First-principles data

crystal	space group	functional	formation energy from the elements [eV per atom]	experiment
Cu₂BeSiTe₄	I-42m	HSE06	-0.3	-
VPt₂Be	P4/mmm	r²SCAN	-0.7	-
TaVB3	Cmcm	r²SCAN	-0.8	-
Pd₅Te₆	C2/m	r²SCAN	-0.3	-
Ba₂V₃O₉	P2₁	r2SCAN+U	-2.9	-
Ni₇UO₂(BO₄)₂(BO₃)₂	Pnnm	r2SCAN+U	-2.1	-
spinel magnesium orthogermanate	-	r²SCAN	-2.6	-
PbTb₄Te₃	Pm-3m	r2SCAN+rVV10	-1.4	-
K₃Eu(PO₄)₂	P2₁/m	r²SCAN	-2.7	-
germanium telluride (GeTe)	Cmcm	r2SCAN+D4	0.0	GeTe (R3m): formation enthalpy -33.5 kJ/mol
Sr2Ti3Nb4O18	P21/c	r²SCAN	-3.2	-
La₃Mn₂Sb₃O₁₄	R-3m	HSE06	-2.4	-
Nb₃Zn₃N	Fd-3m	r2SCAN+rVV10	-0.6	-
diniobium carbide (Nb₂C)	P-3m1	r²SCAN	-0.6	Nb2C (phase not stated): formation enthalpy -45.4 kcal/mol (298 K)
LuVO₃ perovskite	-	r2SCANh	-3.4	-
Zn₃Al₂Te₆	C2	r2SCAN+rVV10	-0.5	-
Ba₂Pt₃	R-3m	r²SCAN	-0.8	-
La₂Cu₇Ga₃	P2/m	r²SCAN	-0.3	-
MnAu₈Sc₇S₁₆	C2/m	r2SCANh	-1.3	-
Pd₃Pt₂Sb	Cmmm	r²SCAN	-0.3	-
Ta₂W₃Mo₄	P-3m1	r²SCAN	-0.1	-
BaYCuSe₃	Cmcm	r²SCAN	-1.8	-
Ba₃VO₅	I4/mcm	r2SCAN+U	-2.9	-
SbB3O6	C2	HSE06	-2.2	-
BBO (BaB₂O₄)	R3c	r²SCAN	-2.9	-
tetradymite-type Bi₂Te₂Se	-	r2SCAN+rVV10	-0.3	formation enthalpy -112 kJ/mol
Zr₁₅TiSi₁₆	Cm	r²SCAN	-1.0	-
Ba₁₆CrGe₁₆Si₁₅	R3	r²SCAN	-0.5	-
La₂In₃Sn₃	P4mm	r²SCAN	-0.6	-
AuSn₂	Pa-3	r2SCAN+rVV10	-0.1	AuSn2 (Pbca): formation enthalpy -42.61 kJ/mol, or -0.1472 eV/atom (solution calorimetry)
YRuSi₂	P2₁/m	r²SCAN	-0.9	-
SrTb₂O₄	Pnma	r²SCAN	-3.6	-